Calculated properties

We ran r²SCAN0 on CuAlCl4 [I-4] and found that its calculated width of the largest electronic gap close to EF is 5.719 eV and its calculated occupied-unoccupied gap is 5.719 eV. When CuAlCl4 (P-42c) is measured, the optical gap is 4.39 eV (powder, diffuse reflectance).
When the (100) facet of Ru3Cu2O8 [C2/m] (thickness t = 4.7 Å) is calculated with PBEsol+SOC, the net magnetic moment μ is 0.08 μ_B/atom.
We ran DFT-r2SCAN on a Cd-on-Al substitution in ordered Ga0.5Al0.5P0.5As0.5 [Pmm2] (sublattice concentration 1/8) and found that its lattice constant a is 3.943 Å, its length of lattice vector b is 3.959 Å, its lattice constant c is 5.591 Å, its ⟨dNN⟩ (dopant site, 4-fold coordination) is 2.553 Å and its per-atom volume change ΔV/V0 is 1.238 %.
We ran PBEsol+D3(BJ) on Zn5Au [P-62m] and found that its ΔHf is -0.14 eV/atom.
When a Cl-on-Te substitution in IrLa6Te2 [P31m] (sublattice concentration 1/6) is calculated with DFT-PBEsol, the substitution energy is 0.48 eV.
When the (110) facet of InPtY2 [P4/mmm] (thickness t = 5.0 Å) is calculated with HISS, the calculated E_gap is 0.00 eV.
When a Ni-on-Ir substitution in CuIr2Mg3 [C2/m] (sublattice concentration 1/8) is calculated with DFT-PBEsol, the substitution energy is 0.24 eV.
When the (110) facet of Nb2Zr3N5 [C2/m] (thickness t = 12.0 Å) is calculated with BEEF-vdW, the DOS within ~0.2 eV of EF is 0.364 states/eV per atom.
We ran DFT-HSE06 on MnAsSe2S2 [P-1] and found that its net magnetic moment μ is 0.39 μ_B/atom.
When a Bi-on-S substitution (site 2 of 7) in HgAg4Ge2S7 [Cc] (sublattice concentration 1/14) is calculated with DFT-PBEsol, the lattice constant a is 17.76 Å, the length of lattice vector b is 6.825 Å, the lattice constant c is 10.44 Å, the ⟨dNN⟩ (dopant site, 4-fold coordination) is 2.771 Å and the per-atom volume change ΔV/V0 is 2.930 %.
When Fe substituting for Ni in TaNi3 [Pm-3n] (1 in 24) is calculated with r²SCAN+rVV10, the substitution energy is 0.45 eV.
We ran HSE12s on the (110) facet of HfY4N5 [I4/m] (thickness t = 16.0 Å) (remark: doubtful: it includes the strain energy of another functional's geometry) and found that its surface energy γ is 1.86 J/m².
We ran DFT-PBEsol on BiSc3S6 [P2_1/m] and found that its ΔHf is -1.55 eV/atom.
When the (100) facet of Ni2Pd13 [P-1] (thickness t = 9.3 Å) is calculated with v2-sregTM, the DOS within ~0.2 eV of EF is 1.275 states/eV per atom, the spin polarisation of the electronic states near the Fermi level is -44.98 % and the largest atomic spin magnetic moment is 1.152 μB.
We ran r²SCAN+rVV10 on a neutral Se antisite on the Pt site (6-fold site) in AgPt2Se3 [P-3m1] (36-atom simulation cell, with respect to the elemental phases) (remark: doubtful: it includes the strain energy of another functional's geometry) and found that its formation energy is 1.14 eV.
We ran DFT (LDA) on a neutral Re-on-Se antisite (site 4 of 4) in Nb2WReSe8 [Pmm2] (24-atom cell) and found that its DOS within ~0.4 eV of EF is 0.363 states/eV per atom, its cell spin magnetic moment is 0.003 μB and its largest atomic spin magnetic moment is 0.001 μB.
We ran DFT-PBEsol on the neutral B interstitial in Al3Cu2RhZr3 [P31m] (27-atom simulation cell, with respect to the elemental phases) and found that its formation energy is 0.64 eV.
We ran DFT-HSE06 on a neutral N vacancy (next to 4 Hf and 2 Mg) in Hf3MgN4 [Pm-3m] (32-atom simulation cell, with respect to the elemental phases) (remark: doubtful: it includes the strain energy of another functional's geometry) and found that its formation energy is 4.12 eV.
We ran DFT-PBEsol on the (11-20) facet of WCrN2 [R3m] (thickness t = 8.5 Å) (remark: not the ground state; doubtful) and found that its net magnetic moment μ is 0.15 μ_B/atom.
We ran DFT-PBEsol on Sn3Ge3Se5Te [P3m1] and found that its lattice constant a is 4.087 Å and its lattice constant c is 20.45 Å.
We ran HSEsol on the (100) surface of CaNiPN [P4/nmm] (5.4 Å film) (remark: doubtful: it includes the strain energy of another functional's geometry) and found that its surface energy γ is 1.37 J/m².
We ran SevenNet-l3i5 (machine-learned potential) on a neutral Ga antisite on the In site (site 2 of 3) in ordered In0.6Ga0.4As0.8Sb0.2 [Cm] (30-atom simulation cell, with respect to the elemental phases) and found that its formation energy is -0.13 eV.
When MoNa2Cl5F [Cm] is calculated with DFT-HSE06, the largest atomic spin magnetic moment is 1.709 μB.
When a neutral In vacancy (site 4 of 6) in ordered In0.75Ga0.125Al0.125N [Cm] (32-site supercell) is calculated with r²SCAN+D3(BJ)-ATM, the cell spin magnetic moment is 3 μB and the largest atomic spin magnetic moment is 0.715 μB.
When a S-on-P substitution (site 1 of 3) in Al2B6N5P3 [P3m1] (with 8.33% sulfur) is calculated with DFT-r2SCAN, the lattice constant a is 2.949 Å, the lattice constant c is 19.73 Å, the ⟨dNN⟩ (dopant site, 4-fold coordination) is 1.932 Å and the per-atom volume change ΔV/V0 is -0.223 %.
When GaIn2Rh2La3 [Amm2] is calculated with DFT-PBEsol, the cell volume per atom is 24.0 Å3/atom.
We ran r²SCAN+rVV10 on Cu3InO2 [Ibam] and found that its DOS within ~0.4 eV of EF is 0.117 states/eV per atom.
When the (11-20) surface of CoNi5 [P-6m2] (3.7 Å film) is calculated with DFT-r2SCAN, the work function φ is 4.27 eV.
We ran BEEF-vdW on VAlO4 [C2/m] (remark: doubtful) and found that its hole conductivity effective mass (directional harmonic mean) is 3.358 m_0.
When InGa3ScAlN6 [R3] is calculated with PET-OMat-S (machine-learned potential), the VRH shear modulus G is 76.38 GPa, the E_VRH is 195.8 GPa, the elastic constant C11 is 261.6 GPa, the elastic constant C12 is 109.5 GPa, the elastic constant C13 is 92.99 GPa and the elastic constant C33 is 236.0 GPa.
When AgAu [Pmma] is calculated with DFT-r2SCAN, the cell volume per atom is 17.4 Å3/atom.
When Hf substituting for Zr in ZrTi2InB [P2/m] (1 in 6) is calculated with DFT-r2SCAN, the lattice constant a is 4.365 Å, the length of lattice vector b is 4.365 Å, the lattice constant c is 4.587 Å, the ⟨dNN⟩ (dopant site, 2-fold coordination) is 2.273 Å and the per-atom volume change ΔV/V0 is -0.322 %.